With HSE06, we obtain for GeSi₃TiW [C2, no. 5] a density of electronic states g(E) within roughly 0.2 eV on either side of the Fermi level of 0.224 states/eV per atom.

With PBEsol, we obtain for AgSn [P4/nmm, no. 129] a density of electronic states g(E) within roughly 0.2 eV on either side of the Fermi level of 0.427 states/eV per atom, an intraband plasma frequency ωp (isotropic average) of 8.180 eV, an unscreened plasma energy in the basal plane of 8.809 eV, a free-carrier plasma energy in the c direction of 6.747 eV, a direction-averaged resistivity scaling figure of merit (ρ0λ) of 8.735 10⁻¹⁶ Ω m² and a basal-plane ρλ of 7.658 10⁻¹⁶ Ω m².

With r²SCAN, we obtain for Co4Pd [Immm] a density of electronic states g(E) within roughly 0.2 eV on either side of the Fermi level of 0.753 states/eV per atom, a spin polarization near the Fermi level of -67.77 % and a maximum local spin moment of 2.066 Bohr magnetons.

With LDA, we obtain for CdCuY [I4mm, no. 107] (on the lattice of YAgCu) a density of electronic states g(E) within roughly 0.2 eV on either side of the Fermi level of 0.535 states/eV per atom and a mean carrier speed at the Fermi energy of 3.887 10⁵ m/s.

Calculations on platinum ditelluride (PtTe₂) [Pnnm, no. 58] with r²SCAN yield a density of electronic states g(E) within roughly 0.2 eV on either side of the Fermi level of 0.656 states/eV per atom, an intraband plasma frequency ωp (isotropic average) of 3.663 eV and a direction-averaged resistivity scaling figure of merit (ρ0λ) of 17.91 10⁻¹⁶ Ω m². In experiments on PtTe2 (P-3m1), the plasma energy is 3.43 eV (in the basal plane, at 10 K, from infrared reflectivity, on a single crystal).

Calculations on ordered Si₀.₅Ge₀.₂₅Sn₀.₂₅ [P3m1, no. 156] with vdW-DF-cx yield a density of electronic states g(E) within roughly 0.2 eV on either side of the Fermi level of 0.037 states/eV per atom.

With PBEsol, we obtain for Au₂Pt₃ [R3̄m, no. 166] (+3% shear strain between [11-20] and [0001]) a density of electronic states g(E) within roughly 0.2 eV on either side of the Fermi level of 0.987 states/eV per atom, a total energy per atom referenced to zero strain of 1.472 meV per atom and a shear stress of 1.006 GPa.

With r²SCAN-L, we obtain for AsLaOTa [P4/nmm, no. 129] (on the lattice of LaTaPO) a density of electronic states g(E) within roughly 0.2 eV on either side of the Fermi level of 0.445 states/eV per atom.